DFT results

When trigonal Cd$_5$MgS$_4$Te$_2$ (P3m1, no. 156) is calculated with PBEsol+D3, the calculated band gap is 0.00 eV. When trigonal MgCd$_2$O$_3$ (P$\bar{3}$m1, no. 164) (-1.5% biaxial strain in the (0001) plane) is calculated with N12, the strain energy is 4.341 meV per atom and the mean in-plane stress σ$_∥$ (positive = tensile) is -3.762 GPa. When CeC2 (I4/mmm) is calculated with hybrid DFT (HSE06), the mean atomic volume is 14.2 A^3/atom. As measured, CeC2 (I4/mmm) has a volume of 16.21 Å³/atom (diffraction). When orthorhombic SrLaAgSeTe$_2$ (Cmcm, no. 63) is calculated with DFT-PBEsol, the B$_0$ is 44 GPa. When monoclinic GeAlGaO$_4$ (Cc, no. 9) is calculated with WC (remark: doubtful: it includes the strain energy of another functional's geometry), the mixing energy relative to GeGa$_2$O$_4$ and GeAl$_2$O$_4$ in the Ama2 structure is 5.071 meV per atom. When TiNbMo4 (F-43m) is calculated with hybrid DFT (HSE06) (remark: without LO-TO splitting), the highest optical phonon frequency at Γ is 372 1/cm. We ran DFT (r2SCAN) on In2Se (P-3m1) and found that its mean atomic volume is 27.4 A^3/atom. We ran AM05 on tetragonal PdPt$_5$Cu$_2$ (I4/mmm, no. 139) and found that its N(E) within ~0.4 eV of E$_F$ is 1.255 states/eV per atom. We ran DFT-PBEsol on hexagonal CoSnO$_2$ (P6$_3$/mmc, no. 194) and found that its mean atomic volume is 12.1 A^3/atom. We ran PBEsol+D3(BJ) on rhombohedral zinc telluride (R$\bar{3}$m, no. 166) and found that its calculated minimum direct energy gap is 0.920 eV. When ZnTe (F-43m) is measured, the band gap is 2.26 eV. We ran DFT (LDA) on scheelite-type BaWO4 (I41/a) (started as C2/c) and found that its calculated band gap is 4.62 eV. When rhombohedral Ir$_3$Au (R$\bar{3}$m, no. 166) (-1% biaxial strain in the (0001) plane) is calculated with DFT (r2SCAN), the cell length a is 2.729 Å, the cell parameter along the c axis is 27.49 Å, the mass density is 21.73 g/cm3, the mean nearest-neighbour distance is 2.690 Å, the minimum first-shell distance around Ir is 2.678 Å and the largest Ir–ligand distance in the first coordination shell is 2.885 Å. We ran hybrid DFT (HSE06) on triclinic Sr$_2$TlInBr$_2$Cl$_4$ (P1, no. 1) (remark: doubtful: it includes the strain energy of another functional's geometry) and found that its mixing energy relative to Sr$_2$TlInBr$_6$ and Sr$_2$TlInCl$_6$ in the R3 structure is 1.403 meV per atom. When hexagonal SrZn$_5$ (P6/mmm, no. 191) (on the lattice of SrPt5) is calculated with PET-OMat-S (machine-learned potential), the lowest Γ-point phonon frequency excluding acoustic modes (imaginary reported as negative) is 76.45 1/cm. When tetragonal In$_2$SeBr$_4$ (I4/mmm, no. 139) is calculated with rev-vdW-DF2, the direction-averaged hole mass m$_h$ (harmonic mean) is 0.401 mₑ, the G$_{VRH}$ is 7.08 GPa, the Young's modulus (Voigt–Reuss–Hill average) is 18.28 GPa, the elastic stiffness coefficient c$_{11}$ is 29.74 GPa and the elastic stiffness coefficient c$_{12}$ is 8.61 GPa. We ran DFT-PBEsol on monoclinic KLaTi$_2$O$_6$ (C2/m, no. 12) and found that its mean atomic volume is 16.6 A^3/atom. When Sr6SnGeO2 (Fm-3m) is calculated with MACE-MPA-0+D3(BJ) (machine-learned potential), the formation energy from the elements is -1.61 eV/atom. When CaRhN (P4/mmm) is calculated with DFT-PBEsol, the mean atomic volume is 15.7 A^3/atom. When rhombohedral FrKF$_2$ (R$\bar{3}$m, no. 166) (-3.6% biaxial strain in the (0001) plane) is calculated with DFT (r2SCAN), the static relative permittivity is 7.3. When MgScCuTe3 (P21/m) is calculated with DFT (r2SCAN), the average Mg-site bond length (10 nearest neighbors) is 3.235 Å. We ran CHGNet 0.3.0 (machine-learned potential) on Ni4Au (R-3m) (at 2 GPa) and found that its mean atomic volume is 12.5 A^3/atom. When orthorhombic Ga$_4$AlAs$_2$P$_3$ (Imm2, no. 44) is calculated with hybrid DFT (HSE06), the calculated minimum direct energy gap is 2.283 eV and the direction-averaged hole mass m$_h$ (harmonic mean) is 0.215 mₑ. We ran MN15-L on Li2SnPbSe3 (Cm) and found that its direction-averaged hole mass m$_h$ (harmonic mean) is 0.645 mₑ. When trigonal Mn$_2$CoPt$_9$ (P$\bar{3}$m1, no. 164) is calculated with hybrid DFT (HSE06) (remark: not the ground state), the magnetic moment per atom is 1.11 μ_B/atom.